We ran PBEsol on AlVC2 (P63mc) and found that its lattice constant a is 3.289 Å, its lattice constant c is 9.819 Å, its density is 3.680 g/cm³, its mean distance to the nearest neighbour is 1.900 Å and its shortest distance between two atoms is 1.833 Å.

When a fluorine atom occupying a hydrogen lattice site in tetragonal MoH (P4<sub>2</sub>/mmc, no. 131) (with 12.5% fluorine) is calculated with PBEsol, the lattice constant a is 3.000 Å, the lattice constant c is 4.370 Å, the mean distance from the doped site to its 4 nearest neighbours is 2.060 Å and the change in volume per atom is 6.372 %.

When a (100)-oriented surface of orthorhombic Rh<sub>3</sub>Te<sub>2</sub> (Cmcm, no. 63) (d<sub>slab</sub> = 7.4 Å) is calculated with PET-OMat-S (machine-learned potential), the surface energy is 0.8 J/m².

We ran PBEsol on a thin (111)-oriented layer of GdPt<sub>3</sub> (approximately 9 Å thick, with Zr on the outermost Gd sites) and found that its work function is 5.2 eV.

When rhombohedral Ni<sub>4</sub>AuCuSn<sub>2</sub> (R-3m, no. 166) is calculated with WC, the density of states within about 0.4 eV of the Fermi level is 0.566 states/eV per atom.

When a neutral Se-on-S antisite in Ga4Se3S (P3m1) (32-atom cell) is calculated with PBE+D3(BJ), the calculated widest gap near the Fermi level is 0.912 eV and the calculated gap between filled and empty levels is 0.912 eV.

We ran PBEsol on rhombohedral Bi<sub>2</sub>ScTiO<sub>6</sub> (R3, no. 146) (remark: doubtful: the cell and its end members may not have kept one structure) and found that its energy of mixing from BiScO3 and BiTiO3 in the R3c structure is 17.03 meV/atom.

When the (110) surface of fluorite-type CoSi2 (Fm-3m) (11.3 Å film) is calculated with PBE (remark: doubtful: it includes the strain energy of another functional's geometry), the surface energy is 1.7 J/m².

When monoclinic MgZnCd<sub>3</sub>O<sub>5</sub> (Cm, no. 8) is calculated with PBE+D3 (remark: doubtful: it includes the strain energy of another functional's geometry), the formation energy is -1.4 eV per atom.

When a (110)-oriented surface of half-Heusler NiZnSb (d<sub>slab</sub> = 4.1 Å) is calculated with PBEsol, the mean distance to the nearest neighbour is 2.400 Å, the distance between the film's outermost nuclei is 2.388 Å and the shortest distance between two atoms is 2.337 Å.

When monoclinic MoReS<sub>4</sub> (Pm, no. 6) is calculated with rev-vdW-DF2, the volume is 18 Å³ per atom.

When a thin (110)-oriented layer of CoFe (approximately 10 Å thick, with Pd on the outermost Fe sites) is calculated with PBE, the magnetic moment is 1.7 μB per atom.

In experiments on RuSb2 (Pnnm), a = 5.951, b = 6.674, c = 3.179 Å (diffraction, on the paper's own axes). When marcasite-type RuSb2 (Pnnm) is calculated with PBEsol, the lattice constant a is 5.956 Å, the lattice constant b is 6.662 Å and the lattice constant c is 3.175 Å.

When a sheet of GeBiSbTe4 (R3m) (1 layer) is calculated with PET-MAD-S 1.6 (machine-learned potential) (remark: doubtful: it includes the strain energy of another functional's geometry), the formation energy is -0.1 eV per atom.

When a (001)-oriented surface of orthorhombic TiNiSi (d<sub>slab</sub> = 10.5 Å) is calculated with PBE, the density of states within about 0.2 eV of the Fermi level is 0.829 states/eV per atom.

When a (0001)-oriented surface of alpha-quartz germanium dioxide (P3<sub>2</sub>21, no. 154) (d<sub>slab</sub> = 7.7 Å) is calculated with r²SCAN, the ionization energy is 8.6 eV.

We ran PBEsol on monoclinic AgAlSSe (Cc, no. 9) and found that its shortest distance between two atoms is 2.272 Å.

We ran SevenNet-l3i5 (machine-learned potential) on a (100)-oriented surface of orthorhombic ZrNiSi<sub>2</sub> (Pmn2<sub>1</sub>, no. 31) (d<sub>slab</sub> = 5.8 Å) and found that its surface energy is 1.3 J/m².

When a (11-20)-oriented surface of trigonal AuYS<sub>2</sub> (P3m1, no. 156) (d<sub>slab</sub> = 11.0 Å) is calculated with RPBE, the ionization energy is 4.0 eV.

When an aluminum atom occupying a silicon lattice site in hexagonal silica (P6<sub>3</sub>22, no. 182) (substituted fraction x = 1/12) is calculated with r2SCAN+rVV10, the net spin moment of the cell is 1 μB and the largest spin moment on one atom is 0.139 μB.

We ran PBE on a (11-20)-oriented surface of rhombohedral CaZrNP (R3m, no. 160) (d<sub>slab</sub> = 3.5 Å) and found that its mean distance to the nearest neighbour is 2.231 Å, its distance between the film's outermost nuclei is 2.548 Å and its shortest distance between two atoms is 1.985 Å.

When a two-dimensional structure of Mo<sub>2</sub>Se<sub>2</sub>STe is calculated with PBE (remark: doubtful), the electron affinity is 3.6 eV.

When a neutral missing tellurium atom (site 3 of 6) in triclinic CdZn<sub>5</sub>Te<sub>6</sub> (P1, no. 1) (supercell of 24 atoms) is calculated with r²SCAN, the mean outward shift of the defect site's first shell of neighbours is -0.024 Å and the largest shift of a host atom is 1.333 Å.

When the gallium aluminum indium oxide GaAlIn2O6 (#8) is calculated with PBE, the electron effective mass is 0.21 electron masses.

We ran PBE on trigonal CoAuCu<sub>2</sub>Sn<sub>4</sub> (P3m1, no. 156) and found that its lattice constant a is 4.133 Å and its lattice constant c is 10.62 Å.

When a gold atom occupying a zinc lattice site in rhombohedral MgZnGe<sub>2</sub>O<sub>6</sub> (R3, no. 146) (substituted fraction x = 1/4) is calculated with PBEsol, the net spin moment of the cell is 0.998 μB and the largest spin moment on one atom is 0.496 μB.

We ran PBE on a bismuth atom occupying a germanium lattice site (site 3 of 4) in monoclinic Si<sub>2</sub>CGe (Cm, no. 8) (substituted fraction x = 1/8) and found that its substitution energy is 1.9 eV.

When a neutral missing nitrogen atom (site 4 of 8) in monoclinic GeSi<sub>2</sub>N<sub>4</sub> (Pm, no. 6) (28 atoms per supercell, pure elements as reference) is calculated with revPBE+D3(BJ) (remark: doubtful: it includes the strain energy of another functional's geometry), the formation energy is 2.3 eV.

We ran PBEsol on an indium atom occupying a tin lattice site in monoclinic SnSi<sub>2</sub>O<sub>6</sub> (C2, no. 5) (substituted fraction x = 1/4) and found that its net spin moment of the cell is 1 μB and its largest spin moment on one atom is 0.126 μB.

When a (110)-oriented surface of L10 NiPd (d<sub>slab</sub> = 5.7 Å) is calculated with PBEsol, the surface energy is 2.1 J/m².

When GeSe (R3m) is measured, c = 10.01 Å (powder XRD). When GeSe (orthorhombic, Pnma) is measured, the density is 5.6 g/cm³ (298 K). We ran rev-vdW-DF2 on rhombohedral germanium selenide and found that its lattice constant a is 3.962 Å, its lattice constant c is 10.19 Å, its density is 5.451 g/cm³, its mean distance to the nearest neighbour is 2.676 Å and its mean spacing of the layers is 3.397 Å.

When a (111)-oriented surface of cubic Co<sub>3</sub>Fe (Pm-3m, no. 221) (d<sub>slab</sub> = 4.0 Å) is calculated with MEAM (force field), the surface energy is 2.1 J/m².